Calculations on double perovskite Ba2MnReO6 with r²SCAN yield an energy of formation of -2.51 eV/atom. Calculations on V3S4 (trivanadium tetrasulfide) (space group No. 12) with r²SCAN yield an energy of formation of -1.30 eV/atom. Calculations on LaCu2ScO2Se2 (space group P4mm) with r²SCAN yield an energy of formation of -2.08 eV/atom. With r²SCAN, we obtain for GaCr3VSe8 (space group R3m) an energy of formation of -0.82 eV/atom. With r²SCAN, we obtain for MoPt2 (space group Immm) an energy of formation of -0.39 eV/atom. Calculations on CdIn2SiAs4 (space group No. 121) with r2SCAN+rVV10 yield an energy of formation of -0.27 eV/atom. With r²SCAN, we obtain for WO3 (space group Pbcm) an energy of formation of -2.31 eV/atom. Experiment gives WO3 (P21/c) a formation enthalpy of -842.9 kJ/mol. With r2SCAN+U, we obtain for NiCoF4 (space group No. 65) an energy of formation of -2.33 eV/atom. With r2SCAN+U, we obtain for Li6FeCl8 (space group No. 139) an energy of formation of -1.89 eV/atom. With r²SCAN, we obtain for MnGa4 (space group No. 229) an energy of formation of -0.14 eV/atom. With r²SCAN, we obtain for Bi2MgS4 (space group No. 12) an energy of formation of -0.79 eV/atom. Calculations on CaAg2GaF8 (space group P2/m) with r²SCAN yield an energy of formation of -2.52 eV/atom. Calculations on CaNi3CoO8 (space group No. 166) with r2SCAN+U yield an energy of formation of -1.30 eV/atom. Calculations on Ho2ZnS4 (space group No. 62) with r²SCAN yield an energy of formation of -1.99 eV/atom. Calculations on Na3Ag3W2O6F6 (space group No. 148) with r²SCAN yield an energy of formation of -2.21 eV/atom. Calculations on TeSe5 (space group C2) with r2SCAN+rVV10 yield an energy of formation of -0.01 eV/atom. With r²SCAN, we obtain for Ag2Zn2TeO6 (space group No. 12) an energy of formation of -1.05 eV/atom. With r²SCAN, we obtain for NiRh2S4 (space group Fd-3m) an energy of formation of -0.59 eV/atom. With r²SCAN, we obtain for AgTeO2(NO3) (space group Pbcn) an energy of formation of -0.59 eV/atom. Calculations on CaIn2As2 (space group No. 166) with r2SCAN+rVV10 yield an energy of formation of -0.77 eV/atom. Calculations on Ti2GeC MAX phase with r²SCAN yield an energy of formation of -0.89 eV/atom. Calculations on Sr2MnNbO6 (space group No. 12) with r2SCAN+U yield an energy of formation of -3.02 eV/atom. With r²SCAN, we obtain for EuAl3(BO3)4 (space group C2) an energy of formation of -2.99 eV/atom. With r²SCAN, we obtain for CaRu2P2 (space group No. 139) an energy of formation of -1.03 eV/atom.